Simulation summary

We ran MACE-MPA-0 (machine-learned potential) on Y4PtAl3 (Pmm2) (-3% biaxial strain in the (010) plane) and found that its volume per atom is 23.4 Å³/atom. We ran r2SCAN on La6YSe8 (Fm-3m, #225) (remark: without LO-TO splitting) and found that its highest Γ-point phonon frequency is 182 cm^-1. Experiment gives NiTa2O6 (P42/mnm) a volume of 11.33 Å³/atom (diffraction). When nickel tantalate (Cmmm, #65) is calculated with PBEsol (remark: not the ground state), the volume per atom is 11.2 Å³/atom. When Be4ZnTe5 (R-3m, #166) is calculated with r2SCAN, the volume per atom is 20.3 Å³/atom. We ran r2SCAN on CVMo (P3m1, #156) and found that its volume per atom is 11.7 Å³/atom. We ran PBEsol on MgZrIrCo (P-43m, #215) and found that its ΔE_f is -0.45 eV atom⁻¹. We ran HSE06 on TlAuSe (Cmcm) and found that its calculated lowest direct bandgap is 1.115 eV. When LiLa2AgO2Se2 (P-4m2, #115) (on the lattice of LiLa2AgO2S2) is calculated with DSH, the calculated lowest direct bandgap is 3.664 eV. We ran r²SCAN0 on Hg2Zn3SSe4 (R3m) and found that its calculated lowest direct bandgap is 1.810 eV. When Ru6CoNi3 (P4mm, #99) (-3.6% biaxial strain in the (001) plane, other dimensions held) is calculated with SOGGA (remark: doubtful), the highest spin magnetic moment among all atomic sites is 0.587 μB. We ran r2SCAN on moganite (silica) (C2/c, #15) (+3% uniaxial strain along [100]) and found that its energy relative to the unstrained structure is 2.243 meV atom⁻¹ and its uniaxial stress (tension positive) is 2.261 GPa. We ran r²SCAN-L on Ga2B3NSb4 (R3m, #160) and found that its average DOS within approximately ±0.2 eV of the Fermi level is 0.282 states/eV per atom. When AlBrI2 (P-1) (at 2 GPa) is calculated with HSE06+D3, the maximum distance from Br to its first-shell neighbors is 2.247 angstrom and the change in cell volume is -19.88 %. When Nd2AlNO3 (I4mm, #107) is calculated with PBEsol+SOC, the magnetic moment is 0.84 μB/atom. We ran r2SCAN on CsTl2NbSe4 (I-42m) and found that its directional harmonic mean hole mass ⟨1/m_h*⟩⁻¹ is 0.615 m0. We ran PBEsol+SOC on Lu3Co2Zn (P4/mmm, #123) and found that its magnetic moment is 0.09 μB/atom. When NbTe2 (C2/m) is measured, the volume is 26.20 Å³/atom (diffraction). We ran MACE-MPA-0 (machine-learned potential) on 1T''-niobium ditelluride and found that its volume per atom is 27.6 Å³/atom. When C4H6Cl10Ge4 (P-1, #2) (+1% uniaxial strain along [010]) is calculated with rVV10, the volume per atom is 19.0 Å³/atom. When Ti2V2C3 (R3m, #160) is calculated with WC, the average DOS within approximately ±0.2 eV of the Fermi level is 0.503 states/eV per atom. We ran MS2 on Y6AsBi3Sb2 (C2, #5) and found that its average DOS within approximately ±0.4 eV of the Fermi level is 0.165 states/eV per atom. When MgPd2Ga (Fm-3m) is calculated with RPA@r²SCAN, the ΔE_f is -0.74 eV atom⁻¹. We ran DD-r²SCANH on NaB6C (Amm2, #38) (remark: doubtful: the k-points may have missed a band edge, or a crossing of bands) and found that its calculated E_gap is 2.57 eV. When Mg2Sc2O5 (P6_3/mmc, #194) (-3% uniaxial strain along [1-100]) is calculated with r²SCANh, the calculated E_gap is 4.22 eV. We ran rigid-ion Morse (force field) on ZrGe2O6 (P-31m, #162) and found that its bulk modulus B is 266 GPa.